Calculated properties

At the DFT-r2SCAN level, ordered Sn0.5Ge0.5O2 (space group Cmmm, no. 65) shows a volume of 11 Å³/atom.
At the Stillinger-Weber (force field) level, Cd8S4Te3Se (space group P3m1, no. 156) shows a volume of 28 Å³/atom.
According to DFT-PBE, Co8Mo3Nb (space group P-4m2, no. 115) has a volume of 12 Å³/atom.
According to DFT-r2SCAN, GaAl3Sc6N10 (space group Amm2, no. 38) has a volume of 10 Å³/atom.
Measurements on PdSi (Pnma) find a volume of 14.65 Å³/atom (diffraction). At the DFT-PBEsol level, MnP-type PdSi shows a volume of 15 Å³/atom.
According to DFT-PBEsol, ZnFe5O8 (space group F-43m, no. 216) (remark: not the ground state) has a volume of 9 Å³/atom.
At the MACE-MPA-0 (machine-learned potential) level, ordered W0.5Mo0.5Ge2 (space group Cmme, no. 67) shows a volume of 16 Å³/atom.
According to DFT-PBEsol, GeSiS3O (space group P1, no. 1) has a volume of 21 Å³/atom.
According to PET-MAD-S 1.6 (machine-learned potential), SnZnCu (space group Fmmm, no. 69) has a volume of 18 Å³/atom.
Experimentally, BP (F-43m) has a volume of 11.68 Å³/atom (diffraction). At the vdW-DF-cx level, BP (space group P6_3/mmc, no. 194) shows a volume of 16 Å³/atom.
At the PET-MAD-S 1.6 (machine-learned potential) level, TaTiSi4 (space group F222, no. 22) shows a volume of 14 Å³/atom.
According to MACE-MPA-0+D3(BJ) (machine-learned potential), ordered InTe0.5Se0.5 (space group P6_3mc, no. 186) has a volume of 33 Å³/atom.